RPBE gives the (110) surface of WGe2 (space group I4/mmm) (4.7 Å film) (remark: doubtful: it includes the strain energy of another functional's geometry) a specific surface energy of 1.42 J/m².

MACE-MPA-0 (machine-learned potential) predicts that Mg substituting for Ag in CsRbAgInBr6 (space group F-43m) (1 in 4) has an energy of substitution of -2.66 eV.

DFT (PBEsol) predicts that a neutral N vacancy (site 5 of 8) in Ga3V3N8 (space group Pm) (28-atom cell, from the pure elements) has a formation energy E_f of 2.19 eV.

PET-OMat-S (machine-learned potential) gives Hg at the Cd position (Hg(Cd)) in Sr3CdF8 (space group Pm-3m) (1 in 4) an energy of substitution of 2.26 eV.

HSE06@PBE predicts that β-Ga2O3 (space group C2/m) has a calculated maximum gap around the Fermi energy of 4.093 eV and a calculated gap between the highest occupied and lowest unoccupied levels of 4.093 eV. As measured, it has a band gap of 4.6 eV (beta, monoclinic, powder, 300 K, diffuse reflectance).

r2SCAN+rVV10 gives a (110) slab of Cs2SiF6 (space group Fm-3m) (6.3 Å film) a specific surface energy of 0.25 J/m².

TPSS predicts that the neutral Se vacancy (V(Se)) in MnSe (space group R-3m) (28-atom cell, Se-rich) (remark: doubtful: it includes the strain energy of another functional's geometry) has a formation energy E_f of 3.60 eV.

PET-MAD-S 1.6+D3(BJ) (machine-learned potential) gives the (11-20) surface of Zn2SeTe (space group R3m) (4.2 Å film) a specific surface energy of 0.42 J/m².

PBE+D3 predicts that a sheet of Si3H has an ionisation energy of 4.63 eV.

DFT-LDA predicts that a (100) slab of GeSi5 (space group Imm2) (5.8 Å film, hydrogen-capped) has an electron affinity of 3.57 eV.

HSE06@PBE gives a (0001) film of Si3N4 (about 7 Å thick, with Sb for the outermost N) a calculated band gap E_g of 2.31 eV.

DFT (PBEsol) predicts that ilmenite-type MgSnO3 (space group R-3) has a mean electronic dielectric constant ε_∞ of 3.869, a directionally averaged long-wavelength refractive index of 1.967 and a birefringence n_∥ − n_⊥ relative to the optic axis of -0.092.

MACE-MPA-0 (machine-learned potential) predicts that the neutral O self-interstitial (O(i)) in PbRu3O8 (space group Cmmm) (24-atom cell, from the pure elements) has a formation energy E_f of 0.98 eV.

DFT (PBEsol) gives InGa (space group Pm-3m) a lattice parameter a of 3.529 Å, a ρ_calc of 6.974 g/cm3, an average nearest-neighbor distance of 3.056 Å and a closest atom–atom distance of 3.056 Å.

DFT (PBE) gives a (010) slab of Cu2SnS3 (space group Cc) (17.1 Å film) (remark: doubtful: the gap is so narrow that the bands may be crossed or inverted) a calculated band gap E_g of 0.06 eV.

DFT (PBE) predicts that a (001) slab of orthorhombic SrHfO3 (space group Pnma) (11.5 Å film) has an electron affinity of 1.98 eV.